β-Co; PBEsol; average volume per atom 10.5 Å^3/atom; vs lab value: volume = 11.13 Å³/atom (291 K, diffraction)
NiAuSn2 (#164), (11-20) surface, 8.3 Å film; PBE; near-Fermi-level density of states (DOS, window half-width ≈ 0.2 eV) 0.726 states/eV per atom
Si8C7Ge (Pm), neutral Si vacancy (site 4 of 8), 32-atom cell; PBE; near-Fermi-level density of states (DOS, window half-width ≈ 0.4 eV) 0.133 states/eV per atom
NaPb (#123); PBEsol; near-Fermi-level density of states (DOS, window half-width ≈ 0.2 eV) 0.443 states/eV per atom; ⟨vF⟩ 10.67 10⁵ m/s
Al8Te4SeS3, neutral vacancy on the Al sublattice (V_Al) (site 3 of 4) in a sheet, 32-atom cell, from the pure elements; PBEsol; formation enthalpy 1.06 eV
Pt5AgCu3Al3 (P2/m), Au substituting for Pt (next to 2 Ag, 4 Al, 4 Cu and 2 Pt), 20% Au; SCAN; near-Fermi-level density of states (DOS, window half-width ≈ 0.4 eV) 0.261 states/eV per atom
ZrNb3B8 (P6/mmm), neutral Zr-on-Nb antisite, 24-atom cell; revPBE+SOC; near-Fermi-level density of states (DOS, window half-width ≈ 0.4 eV) 0.283 states/eV per atom
HfZrN2S (Cm); r²SCAN; effective mass of electrons 0.60 m_e
rutile VO2, (100) surface, 6.8 Å film; LDA (remark: doubtful: it includes the strain energy of another functional's geometry); surface energy 1.20 J/m^2
TiSSe (#156), Sb substituting for Se (Sb_Se) (site 2 of 3), 8.33% Sb; PBE+D3(BJ); length of lattice vector a 3.415 Å; c-axis lattice parameter 17.20 Å; ⟨d⟩ from the doped site to its 3 NNs 2.850 Å; volume change per atom -0.027 %
Fe3Co2Ni (#65); MEAM (force field) (remark: doubtful: it relaxed to a cell whose proportions differ from the given one's by over 8%); G_Hill 63.92 GPa; E_Hill 173.6 GPa; VRH Poisson's ratio 0.358; longitudinal wave speed cL in a polycrystal 5.941 km s⁻¹; transverse acoustic velocity vT in polycrystalline form 2.792 km s⁻¹; Debye temperature derived from elastic moduli 413.2 K
PbSb2Te4 (#166), nanosheet, 2 layers; LDA; cleavage energy 0.31 J/m^2
Al2Cu (#164), (0001) surface, 6.2 Å film; PBE; calculated band gap 0.00 eV; vs lab value: bulk Al2Cu (Al2Cu type, I4/mcm): band gap = 0 eV (a metal, no gap)
PbSiGe2 (#115), Ga substituting for Pb (Ga_Pb), 12.5% Ga; PBE; length of lattice vector a 4.174 Å; c-axis lattice parameter 6.077 Å; ⟨d⟩ from the doped site to its 4 NNs 2.501 Å; volume change per atom -2.105 %
Cd2SSe (#31); r²SCAN; average volume per atom 27.1 Å^3/atom
AlAs, (110) surface, 10.1 Å film; LDA; IP 5.52 eV; vs lab value: AlAs (F-43m): ionisation energy = 6 eV
Al2AsSb (#160), neutral vacancy on the Al sublattice (V_Al) (next to 1 As and 3 Sb), under +1.5% of biaxial strain in the (0001) plane ({111} on the underlying cubic axes), 52-atom cell, from the pure elements; RPBE (remark: doubtful: it includes the strain energy of another functional's geometry); formation enthalpy 2.05 eV
ZnGeN2 (R3m); SevenNet-l3i5 (machine-learned potential); formation energy from the elements -0.06 eV/atom
In2AlGaTe4 (P3m1); r2SCAN+rVV10 (remark: doubtful: it includes the strain energy of another functional's geometry); formation energy from the elements -0.42 eV/atom
alpha-cristobalite SiO2 (P41212), (100) surface, 7.5 Å film; PBE+D3(BJ); electron affinity χ 2.31 eV; vs lab value: SiO2 (amorphous): electron affinity = 0.9 eV (298 K)
zinc-blende HgSe (F-43m), (110) surface, 15.5 Å film; HSE06+D3(BJ); IP 5.78 eV; vs lab value: HgSe (F-43m): ionisation energy = 5.8 eV (photoelectric threshold)
CsRbCd2F6 (#225); PBE; average volume per atom 18.6 Å^3/atom
Ba2SnTiO6 (#225), Sc substituting for Sn (Sc_Sn), 1 in 4; PBEsol; length of lattice vector a 8.125 Å; ⟨d⟩ from the doped site to its 6 NNs 2.113 Å; volume change per atom 0.323 %
HfSn2GeO8 (#71); SevenNet-l3i5 (machine-learned potential); G_Hill 87.58 GPa; E_Hill 226.7 GPa